MgPb3S4 (C2/m, No. 12) / HSE06 / effective mass of electrons 0.26 m_e
Zr2WTi2C5 (R-3m, No. 166), P = 4 GPa / r2SCAN+D3(BJ)-ATM+SOC / computed electronic band gap 0.00 eV
Pb2CN2Cl2 (C2/m, No. 12) / HSE06 / computed minimum direct band gap 3.280 eV / hole conductivity effective mass (directional harmonic mean) 0.569 m_e
Co2Ga2Se5 (P-3m1, No. 164), P = 1.5 GPa / rVV10 / computed electronic band gap 0.00 eV
Ag3AlF8 (C222, No. 21), -1% strain applied along the [100] axis / PBEsol / volume 15.3 Å³/atom
scheelite-type ZrGeO4, -0.5% (001) biaxial strain / r2SCAN / volume 10.4 Å³/atom [experimental value: unstrained ZrGeO4 (I41/a): volume = 10.41 Å³/atom (diffraction)]
LuZrFeGe2 (C2/m), on the lattice of ScZrFeGe2 / PBEsol / DOS near EF (about ±0.2 eV) 0.680 states/eV per atom
C9H10P2 (P2_1, No. 4) / SCAN+rVV10 / hole conductivity effective mass (directional harmonic mean) 5.703 m_e